Formula & Symmetry & System & Method & Remark & Result & measured \\
\hline
Sr3Ga3SiGe2H3 & R3 & - & LDA & doubtful: the gap is so narrow that the bands may be inverted & effective mass of electrons 0.28 m_0 & - \\
B19 MoPt & - & - & PBEsol & - & K0 307 GPa & - \\
InAlSi & F-43m & - & PET-OMat-S (machine-learned potential) & - & formation enthalpy 0.30 eV atom⁻¹ & - \\
Ta-Ru-Co compound TaRuCo2 & P4/mmm & - & PBE & - & minimum optical phonon frequency ω_min at the Γ point (imaginary modes negative) 136.0 cm⁻¹ & - \\
antifluorite Na2Te & - & - & PBE0@PBE & - & theoretical bandgap energy 3.49 eV & - \\
rock-salt NbC & Fm-3m & at a pressure of 7.5 GPa & PBEsol & - & K0 353 GPa & NbC (Fm-3m) at ambient pressure: bulk modulus = 296 GPa \\
hafnium palladium silicide (HfPdSi) & F-43m & - & PET-OMAD-S (machine-learned potential) & - & K0 169 GPa & - \\
RuCoSi2 & P4/mmm & - & AM05 & - & volume per atom 11.3 Å³/atom & - \\
delta-AuSn & P63/mmc & -1.6% biaxial strain in the (11-20) plane & r²SCAN & - & volume per atom 22.6 Å³/atom & unstrained AuSn (P63/mmc): volume = 22.35 Å³/atom (diffraction) \\
W-Mo compound W3Mo2 & R-3m & - & r²SCAN & - & ρλ figure of merit for c-axis transport 7.774 10⁻¹⁶ Ω m² & - \\
Pd-Rh compound PdRh & P4/mmm & - & PBEsol & - & density of states within about 0.4 eV of the Fermi energy 1.667 states/eV per atom; polycrystalline shear modulus in the Voigt-Reuss-Hill approximation 103.5 GPa; E_VRH 272.9 GPa; highest Gamma-point phonon wavenumber of the calculated cell 238.8 cm⁻¹; alloy formation energy referenced to the Fm-3m phases of palladium and rhodium 108.8 meV/atom; isotropic Poisson ratio (VRH) 0.318 & - \\
cubic Nb3Sn & - & - & PBEsol & - & formation enthalpy -0.22 eV atom⁻¹ & NbSn0.3333 (alloy, Pm-3n): formation enthalpy = -21.59 kJ/mol (298 K, Knudsen effusion mass spectrometry at high temperature) \\
B1 BaSe & - & - & PBEsol & - & theoretical bandgap energy 1.79 eV & band gap = 3.7 eV \\
Zn2STe & P3m1 & - & PBEsol & - & polycrystalline shear modulus in the Voigt-Reuss-Hill approximation 26.70 GPa; E_VRH 69.83 GPa; C11 97.36 GPa; C12 43.64 GPa; C13 35.75 GPa & - \\
W3Re & P42/mmc & - & PBE & - & volume per atom 16.1 Å³/atom & - \\
Al2PSb & P-4m2 & - & PBEsol & - & lattice parameter a 4.107 Å; c-axis length 5.824 Å; density 3.494 g/cc; average distance from each atom to its closest neighbor 2.473 Å; minimum first-shell coordination distance d_min of P 2.425 Å; longest P–neighbour distance in the first coordination sphere 2.425 Å & - \\
strontium cadmium arsenide (SrCd2As2) & P-3m1 & - & GW (G0W0@PBE) & - & theoretical minimum vertical band gap 0.726 eV & - \\
Ti & Fm-3m & - & MEAM (force field) & - & volume per atom 17.4 Å³/atom & Ti (P63/mmc): volume = 17.66 Å³/atom (diffraction) \\
potassium tantalum sulfide (KTaS3) & Pm-3m & - & r2SCAN+rVV10 & - & volume per atom 22.5 Å³/atom & - \\
B11 TiAu & P4/nmm & - & PBE & - & density of states within about 0.2 eV of the Fermi energy 0.545 states/eV per atom; average Fermi velocity 4.112 10⁵ m/s & - \\
α-NiS & P63/mmc & -2.4% uniaxial strain along [1-100] & r²SCAN & - & density of states within about 0.2 eV of the Fermi energy 0.621 states/eV per atom; direction-averaged Drude plasma frequency 4.409 eV; ρ0λ averaged over transport directions 11.00 10⁻¹⁶ Ω m²; strain energy Es 1.680 meV/atom; axial stress under uniaxial loading (tensile positive) -1.846 GPa & - \\
GaSbBP3 & P3m1 & - & PET-OMAD-S (machine-learned potential) & - & formation enthalpy 0.08 eV atom⁻¹ & - \\
α-MgH2 & P42/mnm & - & LDA & doubtful & linear CTE α_avg (300 K) 3.355 ×10⁻⁶ K⁻¹; linear thermal expansion coefficient perpendicular to the c axis at 300 K 1.815 ×10⁻⁶ K⁻¹; Grüneisen constant γ at 300 K 0.264 & - \\
TaNbSi2 & P-6m2 & - & PBEsol & - & density of states within about 0.2 eV of the Fermi energy 0.833 states/eV per atom; average Fermi velocity 4.018 10⁵ m/s; direction-averaged Drude plasma frequency 4.751 eV; Drude plasma frequency for light polarized in the basal plane 4.285 eV; intraband plasma frequency ωp (E ∥ c) 5.567 eV; ρ0λ averaged over transport directions 10.49 10⁻¹⁶ Ω m² & - \\